{"formula": "Ti₂CN", "sg": "P4/mmm, tetragonal", "xc": "PBE", "D(EF) [states/eV per atom]": 0.320, "avg. Fermi velocity vF [10⁵ m/s]": 5.940}
{"formula": "CdAuP3", "sg": "C2/m", "case": "-3% biaxial strain in the (010) plane, other dimensions held", "xc": "PBE+D3(BJ)", "D(EF) [states/eV per atom]": 0.226}
{"formula": "Pr₂NiTiO₆", "sg": "Fm3̄m, cubic", "case": "at 8 GPa", "xc": "r2SCAN", "D(EF) [states/eV per atom]": 1.895, "DOS spin polarization near EF [%]": 100, "largest atomic spin magnetic moment [μB]": 2.031}
{"formula": "rock-salt TaC", "sg": "Fm-3m", "xc": "PBE", "D(EF) [states/eV per atom]": 0.323, "avg. Fermi velocity vF [10⁵ m/s]": 9.535}
{"formula": "Au₇Ag", "sg": "Pmmm, orthorhombic", "case": "+1.5% uniaxial strain along [001], other dimensions held", "xc": "r2SCAN", "D(EF) [states/eV per atom]": 0.275}
{"formula": "Ta2MoGa", "sg": "Fm-3m", "case": "on the lattice of Ta2MoLi", "xc": "PBEsol", "D(EF) [states/eV per atom]": 1.278, "avg. Fermi velocity vF [10⁵ m/s]": 2.910}
{"formula": "PtNi₄Zn₅", "sg": "C2/m, monoclinic", "case": "+1.5% uniaxial strain along [100]", "xc": "PBE", "remark": "doubtful", "D(EF) [states/eV per atom]": 0.282}
{"formula": "CrMoCN", "sg": "P3m1, trigonal", "case": "+2% biaxial strain in the (0001) plane", "xc": "r2SCAN", "D(EF) [states/eV per atom]": 0.438, "avg. Fermi velocity vF [10⁵ m/s]": 2.748, "DOS spin polarization near EF [%]": 10.95, "largest atomic spin magnetic moment [μB]": 1.222}
{"formula": "CSi₇", "sg": "Pm, monoclinic", "xc": "PBE", "D(EF) [states/eV per atom]": 0.072, "polycrystalline shear modulus in the Voigt-Reuss-Hill approximation [GPa]": 67.33, "Hill Young's modulus EH [GPa]": 164.8}
{"formula": "bcc iron", "xc": "PBEsol", "D(EF) [states/eV per atom]": 0.944, "avg. Fermi velocity vF [10⁵ m/s]": 4.185, "DOS spin polarization near EF [%]": 46.93, "largest atomic spin magnetic moment [μB]": 2.102, "experiment": "ordered moment 2.2 μB (for Fe, neutron scattering)"}
{"formula": "Sn₄CuAu₃", "sg": "P3̄m1, trigonal", "case": "-2% biaxial strain in the (0001) plane", "xc": "AM05", "D(EF) [states/eV per atom]": 0.340, "energy relative to the unstrained structure [meV per atom]": 8.292, "avg. in-plane stress (+ = tension) [GPa]": -3.178}
{"formula": "Pt₃Cd₄", "sg": "C2/m, monoclinic", "case": "on the lattice of Ni3Cd4", "xc": "r2SCAN", "D(EF) [states/eV per atom]": 0.336}
{"formula": "RuCu2", "sg": "Fm-3m", "xc": "LAK", "D(EF) [states/eV per atom]": 0.415, "DOS spin polarization near EF [%]": -16.97, "largest atomic spin magnetic moment [μB]": 1.825}
{"formula": "WSeTe", "sg": "P3m1, trigonal", "case": "at 2 GPa", "xc": "PBE+D3(BJ)", "D(EF) [states/eV per atom]": 0.292, "avg. Fermi velocity vF [10⁵ m/s]": 3.667}
{"formula": "ReSSe", "sg": "P6₃mc, hexagonal", "xc": "MS2", "D(EF) [states/eV per atom]": 0.740}
{"formula": "silicon carbide", "sg": "P6̄m2, hexagonal", "xc": "r2SCAN", "D(EF) [states/eV per atom]": 0.256, "avg. Fermi velocity vF [10⁵ m/s]": 11.44, "relative energy vs. the R3m polymorph [meV per atom]": 1470}
{"formula": "gamma-TiCu", "sg": "P4/nmm, tetragonal", "case": "+1% biaxial strain in the (100) plane", "xc": "r2SCAN", "D(EF) [states/eV per atom]": 0.595, "avg. Fermi velocity vF [10⁵ m/s]": 3.944}
{"formula": "NiPdSi₂", "sg": "P2₁, monoclinic", "case": "at 12 GPa", "xc": "PBEsol", "D(EF) [states/eV per atom]": 0.233}
{"formula": "PtPdNi₂Si₄", "sg": "Pm, monoclinic", "xc": "optB86b-vdW", "D(EF) [states/eV per atom]": 0.378}
{"formula": "manganese telluride", "sg": "Fm3̄m, cubic", "case": "+1.5% biaxial strain in the (111) plane, other dimensions held", "xc": "PBE", "remark": "not the ground state", "D(EF) [states/eV per atom]": 0.709, "avg. Fermi velocity vF [10⁵ m/s]": 5.200, "DOS spin polarization near EF [%]": -31.63, "largest atomic spin magnetic moment [μB]": 4.071, "avg. in-plane stress (+ = tension) [GPa]": 1.495, "experiment": "unstrained MnTe (NiAs type, P63/mmc): ordered moment 5 μB (for Mn)"}
{"formula": "Hg₂SbI", "sg": "P6̄m2, hexagonal", "case": "at 0.5 GPa", "xc": "PBEsol", "D(EF) [states/eV per atom]": 0.507, "avg. Fermi velocity vF [10⁵ m/s]": 6.513}
{"formula": "Ir₂TlPb₂", "sg": "P3̄m1, trigonal", "xc": "optB86b-vdW", "D(EF) [states/eV per atom]": 0.319}
{"formula": "BiNbSe₄", "sg": "Cmmm, orthorhombic", "xc": "r2SCAN", "D(EF) [states/eV per atom]": 0.201}
{"formula": "rock salt cadmium telluride", "case": "+1% biaxial strain in the (001) plane", "xc": "r2SCAN", "remark": "doubtful", "D(EF) [states/eV per atom]": 0.403}
{"formula": "Sr₂NbPbO₆", "sg": "P4/mmm, tetragonal", "case": "at 12 GPa", "xc": "PBEsol", "D(EF) [states/eV per atom]": 0.060}
{"formula": "HfIr₂", "sg": "Fd3̄m, cubic", "xc": "LDA", "D(EF) [states/eV per atom]": 0.850, "polycrystalline shear modulus in the Voigt-Reuss-Hill approximation [GPa]": 153.1, "Hill Young's modulus EH [GPa]": 394.5, "second-order elastic constant C11 [GPa]": 471.4, "second-order elastic constant C12 [GPa]": 229.8, "second-order elastic constant C44 [GPa]": 179.5}
{"formula": "hafnium nitride", "sg": "P6₃mc, hexagonal", "xc": "vdW-DF-cx", "D(EF) [states/eV per atom]": 0.714, "relative energy vs. the P63/mmc polymorph [meV per atom]": 530.9}
{"formula": "CoCuAl", "sg": "P3m1, trigonal", "xc": "PBEsol", "D(EF) [states/eV per atom]": 0.851, "avg. Fermi velocity vF [10⁵ m/s]": 2.538, "DOS spin polarization near EF [%]": -51.80, "largest atomic spin magnetic moment [μB]": 1.134}
{"formula": "Zn₂AsI", "sg": "P6̄m2, hexagonal", "xc": "LDA", "D(EF) [states/eV per atom]": 0.209, "avg. Fermi velocity vF [10⁵ m/s]": 5.858}
{"formula": "CoPd₃Si₄", "sg": "Pm, monoclinic", "xc": "r²SCAN+rVV10", "D(EF) [states/eV per atom]": 0.247}
{"formula": "Cr2AsBr", "sg": "P3m1", "case": "at 4 GPa", "xc": "rVV10", "D(EF) [states/eV per atom]": 0.616, "avg. Fermi velocity vF [10⁵ m/s]": 2.662, "DOS spin polarization near EF [%]": 16.81, "largest atomic spin magnetic moment [μB]": 2.162}
{"formula": "Tl2HgBiF6", "sg": "Fm-3m", "xc": "optB88-vdW", "D(EF) [states/eV per atom]": 0.275}